Calculated properties

- RbScGeBr6 in P312, No. 149: MS0 mean atomic volume 37 A^3/atom
- Sc3HfZr2P6 in C2/m, No. 12: PBEsol mean atomic volume 18 A^3/atom
- InGaAl2P4 in I-4, No. 82: r2SCAN mean atomic volume 22 A^3/atom
- hcp Co: AM05 mean atomic volume 10 A^3/atom; vs measured: volume 11.07 Å³/atom (diffraction)
- CsNaS2 in Imm2, No. 44: PBEsol mean atomic volume 36 A^3/atom
- La4Pt4Sb3As in Imm2, No. 44: PBEsol mean atomic volume 24 A^3/atom
- LuLi2GaS4 in I-4: PET-OMat-S (machine-learned potential) mean atomic volume 23 A^3/atom
- ZrAu5Sb in P4/mmm, No. 123: PET-MAD-S 1.6 (machine-learned potential) mean atomic volume 21 A^3/atom